formula  symmetry  functional  formation energy per atom [eV/atom]  experiment
NbZrO4  Pmn21, #31  SevenNet-l3i5 (machine-learned potential)  -2.8  -
Ni3S4  Fd-3m  r²SCAN  -0.5  formation enthalpy = -301.1 kJ/mol, or -0.4458 eV/atom (298.15 K, assessed value in thermochemical tables)
ordered In0.5Ga0.5P0.75Sb0.25  Amm2, #38  LDA  -0.2  -
ZrSn2S6  P-3m1, #164  rev-vdW-DF2  -0.9  -